DFT results

Task: estimate the DFT-PBE result for a two-dimensional crystal of MnI2.
Answer: maximum atom-resolved spin moment 4.377 μB

Task: estimate the PET-OMAD-S (machine-learned potential) result for Zn3SnTe4 (P4/mmm).
Answer: lowest q = 0 optical phonon frequency ν_opt (minus sign if imaginary) -34.02 cm-1

Q: What does DFT-PBE give for ordered MnS0.5Se0.5 (P-6m2) (at 20 gigapascals) (remark: doubtful)?
A: The DOS near EF (about ±0.2 eV) is 0.359 states/eV per atom.

Task: estimate the r²SCAN+D3(BJ) result for ordered In0.5Ga0.5Se (P-6m2) ((0001) plane strained biaxially by +0.8%).
Answer: unit-cell edge length a 3.912 Å, lattice parameter c 16.50 Å, crystallographic density Dx 5.202 g cm⁻³, mean NN distance 2.545 Å, min. Ga–1NN distance 2.435 Å and d_max from Ga to its first coordination shell 2.505 Å

Q: What does DFT-PBEsol give for a sheet of PbO (+3% biaxial strain in its plane)?
A: The electron affinity is 2.26 eV.

Q: What does GLLB-SC give for ordered Mg0.5Hg0.5S (R3m) ((0001) plane strained biaxially by +3%)?
A: The theoretical energy gap is 1.61 eV.

Task: estimate the DFT-PBEsol result for Pb3Se2Te (P-3m1) ((0001) plane strained biaxially by +0.75%).
Answer: mean atomic volume 30.1 Å³/atom

Q: What does DFT-PBE give for Ba4As2O (I4/mmm) (using the Sr4As2O cell parameters) (remark: doubtful: the gap is so narrow that the bands may be inverted)?
A: The electron band mass is 0.07 m_e.

Q: What does GFN1-xTB (tight binding) give for ordered W0.5Mo0.5S2 (P-6m2) ((0001) plane strained biaxially by +2%) (remark: doubtful: it relaxed to a cell whose proportions differ from the given one's by over 8%)?
A: The theoretical lowest direct bandgap is 0.913 eV.
Measurements on unstrained W0.5Mo0.5S2 (alloy, 2H, P63/mmc) find a smallest direct gap of 1.94 eV (80 K, reflectance spectroscopy).

Task: estimate the Stillinger-Weber (force field) result for ordered Hg0.375Zn0.625Se (Pm) ((001) plane strained biaxially by +1%).
Answer: strain energy 1.748 meV per atom and ⟨σ∥⟩ (tension positive) 1.133 GPa

Task: estimate the r²SCAN+D4 result for Zn3In2S6 (P3m1) (+3.6% biaxial strain in the (0001) plane).
Answer: mean atomic volume 22.1 Å³/atom
Measurements on unstrained Zn3In2S6 (P3m1) find a volume of 22.29 Å³/atom (diffraction).

Q: What does rev-vdW-DF2 give for Tl4Ga4SSe7 (Pm)?
A: The crystallographic density Dx is 6.352 g cm⁻³, the mean NN distance is 2.537 Å, the unit-cell edge length a is 6.849 Å, the unit-cell parameter b is 3.927 Å, the lattice parameter c is 16.34 Å and the β angle of the conventional unit cell is 90.08 deg.